Simulation summary

Task: estimate the GGA-PBEsol result for the (100) facet of orthorhombic BAl₂As₂Sb [Imm2, no. 44] (t_film = 5.8 Å).
Answer: ionization energy 5.1 eV

Task: estimate the PBE+D3(BJ) result for an atomically thin sheet of 3R-tungsten(IV) sulfide [R3m, no. 160] (number of layers: 3) (remark: doubtful).
Answer: ionization energy 5.2 eV
In the lab, WS2 (R3m) shows an ionisation energy of 5.74 eV (film, 1 layer).

Task: estimate the r²SCAN+rVV10 result for an atomically thin sheet of Janus SnSSe (number of layers: 4) (remark: doubtful).
Answer: ionization energy 5.8 eV

Q: What does GGA-PBEsol give for the (010) surface of IrSbTe [Pca21] (12.8 Å film)?
A: The ionization energy is 5.0 eV.

Task: estimate the GGA-PBE result for the (112̄0) facet of rhombohedral Zn₂SeTe [R3m, no. 160] (t_film = 8.4 Å).
Answer: ionization energy 5.4 eV

Q: What does vdW-DF-C09 give for the (100) surface of Cs2S3 [Cmc21] (7.8 Å film)?
A: The ionization energy is 3.8 eV.

Q: What does RPBE give for the (0001) facet of rhombohedral InCu₃O₂ [R3̄m, no. 166] (t_film = 6.5 Å)?
A: The ionization energy is 4.6 eV.

Q: What does DFT-LDA give for a film with its surfaces parallel to the (110) planes of Si₂N₂O (disilicon dinitride oxide) (≈9 Å thick, N → As substitution at the outermost N sites)?
A: The ionization energy is 5.5 eV.

Task: estimate the GGA-PBE result for the (11-20) surface of Mg3ZnO4 [R-3m] (7.5 Å film).
Answer: ionization energy 4.7 eV

Task: estimate the GGA-PBE result for an atomically thin sheet of Ga₂TeS (remark: doubtful).
Answer: ionization energy 5.6 eV

Q: What does GGA-PBE give for the (112̄0) facet of rhombohedral Zn₅S₃Se₂ [R3m, no. 160] (t_film = 3.9 Å)?
A: The ionization energy is 5.9 eV.

Q: What does PBEsol+D3 give for a film with its surfaces parallel to the (110) planes of InSb (indium monoantimonide) (≈9 Å thick, Sb → As substitution at the outermost Sb sites)?
A: The ionization energy is 4.7 eV.

Q: What does GGA-PBEsol give for the (010) facet of M'-type lutetium orthotantalate (t_film = 10.8 Å)?
A: The ionization energy is 7.7 eV.

Q: What does WC give for the (101̄0) facet of wurtzite indium monoarsenide (t_film = 3.7 Å)?
A: The ionization energy is 5.1 eV.
In experiments on InAs (F-43m), the ionisation energy is 5.3 eV (photoemission threshold).

Q: What does HSE06@PBE give for the (100) surface of beta-Ga2O3 [C2/m] (17.9 Å film)?
A: The ionization energy is 8.4 eV.

Q: What does GGA-PBE give for the (112̄0) facet of rhombohedral tetraaluminium tricarbide (t_film = 5.0 Å)?
A: The ionization energy is 4.6 eV.